Q: What does PBEsol give for W2Ir3Co3 in Amm2?
A: The theoretical band gap E_g is 0.00 eV.

As measured, unstrained TaCu2KSe4 (Ama2) has a volume of 25.52 Å³/atom (diffraction).
Task: estimate the PBEsol result for TaCu2KSe4 in Ama2, No. 40 (-1% biaxial strain parallel to (010)).
Answer: average volume per atom 24.5 Å³ per atom

Q: What does WC give for ScTlF4 in P4/mmm, No. 123?
A: The m_e* is 0.56 m_0.

Q: What does PBE give for WHfSi4 in F222, No. 22?
A: The calculated density is 8.795 g/cm³, the ⟨d_NN⟩ is 2.550 angstrom, the length of lattice vector a is 4.822 angstrom, the lattice parameter b is 8.586 angstrom, the lattice parameter c is 8.658 angstrom and the average Hf-site bond length (14 nearest neighbors) is 2.896 angstrom.

Task: estimate the r2SCAN result for In6PAs2Sb3 in P3m1.
Answer: average volume per atom 31.3 Å³ per atom

Task: estimate the SevenNet-l3i5 (machine-learned potential) result for ordered HfSnS3.5Se0.5 in Cm, No. 8.
Answer: ΔH_f -0.94 eV atom⁻¹

Task: estimate the PBEsol result for Hg2AsI in R3m, No. 160 (-1.6% biaxial strain parallel to (0001)).
Answer: average volume per atom 32.7 Å³ per atom

Q: What does PBE+D3(BJ) give for Mo2Nb2O11 in R-3m, No. 166 (using the V2Mo2O11 cell parameters) (remark: doubtful)?
A: The directionally averaged hole effective mass (harmonic mean) is 2.036 m_0.

When IrO2 (tetragonal, P42/mnm) is measured, the formation enthalpy is -242 kJ/mol.
Task: estimate the LAK result for fluorite-type IrO2 (remark: doubtful: it includes the strain energy of another functional's geometry).
Answer: ΔH_f -0.60 eV atom⁻¹

Task: estimate the revPBE result for rhombohedral Ni3Se2 in R32, No. 155 (biaxially strained by -1.5% in the (0001) plane, cell otherwise fixed).
Answer: DOS near E_F (about ±0.2 eV) 0.392 states/eV per atom

Task: estimate the optB88-vdW result for PtRhCu2 in P3m1, No. 156 (remark: doubtful: it includes the strain energy of another functional's geometry).
Answer: ΔH_f 0.04 eV atom⁻¹

Q: What does MS2 give for ordered Ga2.5Al0.5N2P in Cm, No. 8 (biaxially strained by +2% in the (001) plane, cell otherwise fixed)?
A: The strain energy E_s is 10.10 meV/atom and the half-trace of the in-plane stress tensor (compression negative) is 5.690 GPa.

Task: estimate the PBE+D3(BJ) result for Mo2WTaS8 in Imm2, No. 44 (+2.4% biaxial strain parallel to (010)).
Answer: DOS near E_F (about ±0.4 eV) 0.212 states/eV per atom, strain energy E_s 17.02 meV/atom and half-trace of the in-plane stress tensor (compression negative) 6.158 GPa

Q: What does PBEsol give for SnGeSi4 in C2221, No. 20?
A: The calculated density is 3.730 g/cm³, the ⟨d_NN⟩ is 2.417 angstrom, the length of lattice vector a is 5.658 angstrom, the lattice parameter b is 16.92 angstrom and the lattice parameter c is 5.648 angstrom.

Q: What does r2SCAN+D3(BJ) give for ordered WS0.75Te1.25 in Pm, No. 6 (under uniaxial strain of +2% in the [010] direction)?
A: The average volume per atom is 24.1 Å³ per atom.

Task: estimate the PBE result for NbBiLi2O6 in R-3, No. 148.
Answer: average volume per atom 11.6 Å³ per atom